{"formula": "W2NbC3", "sg": "#187", "xc": "r²SCAN", "volume per atom [Å3/atom]": 10.8}
{"formula": "hexagonal close-packed titanium", "case": "at 9 GPa", "xc": "RPBE", "volume per atom [Å3/atom]": 16.6, "measured": "Ti (P63/mmc) at ambient pressure: volume 17.64 Å³/atom (diffraction)"}
{"formula": "IrAgCu2", "sg": "#123", "xc": "PBEsol", "volume per atom [Å3/atom]": 13.3}
{"formula": "InBP2", "sg": "P-4m2", "xc": "PBE", "volume per atom [Å3/atom]": 18.1}
{"formula": "RbO3Br", "sg": "#160", "xc": "PBEsol", "volume per atom [Å3/atom]": 17.8}
{"formula": "CSi3", "sg": "#156", "xc": "PET-OMAD-S (machine-learned potential)", "volume per atom [Å3/atom]": 14.5}
{"formula": "anatase titanium dioxide", "sg": "#141", "case": "at 1.5 GPa", "xc": "PBEsol", "volume per atom [Å3/atom]": 11.3, "measured": "TiO2 (I41/amd) at ambient pressure: volume 12.01 Å³/atom (diffraction)"}
{"formula": "WC-type niobium nitride", "sg": "#187", "case": "at 4.5 GPa", "xc": "r²SCAN", "volume per atom [Å3/atom]": 10.7, "measured": "NbN (P-6m2) at ambient pressure: volume 10.44 Å³/atom (diffraction)"}
{"formula": "platinum (Pt)", "xc": "GFN1-xTB (tight binding)", "volume per atom [Å3/atom]": 17.3, "measured": "volume 15.09 Å³/atom (diffraction)"}
{"formula": "rock-salt LiCl", "sg": "Fm-3m", "case": "at 2 GPa", "xc": "PBEsol", "volume per atom [Å3/atom]": 15.5, "measured": "LiCl (Fm-3m) at ambient pressure: volume 17.00 Å³/atom (diffraction)"}
{"formula": "InAlP2", "sg": "#115", "case": "ε_[100] = -3.6%, uniaxial", "xc": "PBE", "volume per atom [Å3/atom]": 23.0}
{"formula": "CuAgBr2", "sg": "#123", "xc": "PBEsol", "volume per atom [Å3/atom]": 20.8}
{"formula": "tetragonal barium peroxide", "sg": "#139", "case": "-1.2% isotropic strain within the (001) plane", "xc": "r²SCAN", "volume per atom [Å3/atom]": 16.3, "measured": "unstrained BaO2 (I4/mmm): volume 16.33 Å³/atom (diffraction)"}
{"formula": "wurtzite boron nitride", "case": "at 3 GPa", "xc": "non-SCC DFTB (tight binding)", "volume per atom [Å3/atom]": 6.3, "measured": "BN (F-43m) at ambient pressure: volume 5.91 Å³/atom (diffraction)"}
{"formula": "GaBP2", "sg": "#156", "xc": "SevenNet-l3i5 (machine-learned potential)", "volume per atom [Å3/atom]": 15.9}
{"formula": "GeSi3", "sg": "#156", "case": "ε_[0001] = -1%, uniaxial", "xc": "SCAN", "volume per atom [Å3/atom]": 20.5}
{"formula": "Ru2Ge3", "sg": "#139", "xc": "MACE-MPA-0 (machine-learned potential)", "volume per atom [Å3/atom]": 14.6, "measured": "Ru2Ge3 (Pbcn): volume 15.11 Å³/atom (diffraction)"}
{"formula": "Na4ICl3", "sg": "#221", "xc": "PBEsol", "volume per atom [Å3/atom]": 25.3}
{"formula": "B1 zinc sulfide", "xc": "PBE", "volume per atom [Å3/atom]": 16.5, "measured": "ZnS (16-layer polytype, P63mc): volume 19.78 Å³/atom (diffraction)"}
{"formula": "thortveitite-type indium disilicate", "xc": "PET-OMAD-S (machine-learned potential)", "volume per atom [Å3/atom]": 12.1, "measured": "volume 11.89 Å³/atom (300 K, diffraction)"}
{"formula": "TiTaGe2", "sg": "R-3m", "xc": "PBEsol", "volume per atom [Å3/atom]": 17.1}
{"formula": "ScInSi2O7", "sg": "#5", "xc": "LDA", "volume per atom [Å3/atom]": 11.5}
{"formula": "TiVC2", "sg": "P4/mmm", "xc": "LDA", "volume per atom [Å3/atom]": 9.1}
{"formula": "antiperovskite MgCNi3", "xc": "PBEsol", "volume per atom [Å3/atom]": 10.7}
{"formula": "layered LiCoO2", "sg": "R-3m", "case": "-3% biaxial strain in the (10-10) plane", "xc": "PBEsol", "volume per atom [Å3/atom]": 7.6, "measured": "unstrained LiCoO2 (R-3m): volume 8.04 Å³/atom (298 K, diffraction)"}
{"formula": "normal spinel magnesium aluminate", "xc": "PET-OMAD-S (machine-learned potential)", "volume per atom [Å3/atom]": 9.5, "measured": "volume 9.42 Å³/atom (diffraction)"}
{"formula": "Mg3ZnO4", "sg": "#221", "case": "-3% isotropic strain within the (001) plane", "xc": "PBEsol+D3(BJ)", "volume per atom [Å3/atom]": 8.9}
{"formula": "CrB-type LaGa", "xc": "r²SCAN", "volume per atom [Å3/atom]": 28.1}
{"formula": "GaAl2P3", "sg": "P3m1", "xc": "PET-OMAD-S (machine-learned potential)", "volume per atom [Å3/atom]": 20.3}
{"formula": "cubic diamond (carbon)", "xc": "GFN1-xTB (tight binding)", "volume per atom [Å3/atom]": 5.6, "measured": "volume 5.67 Å³/atom (313 K, diffraction)"}
{"formula": "B2 MgAg", "sg": "#221", "case": "+2.4% isotropic strain within the (110) plane", "xc": "PET-OMAD-S (machine-learned potential)", "volume per atom [Å3/atom]": 18.2, "measured": "unstrained MgAg (Pm-3m): volume 17.64 Å³/atom (diffraction)"}
{"formula": "Zr2Ni", "sg": "#140", "case": "at 3 GPa", "xc": "PBEsol", "volume per atom [Å3/atom]": 17.3, "measured": "Zr2Ni (I4/mcm) at ambient pressure: volume 18.47 Å³/atom (diffraction)"}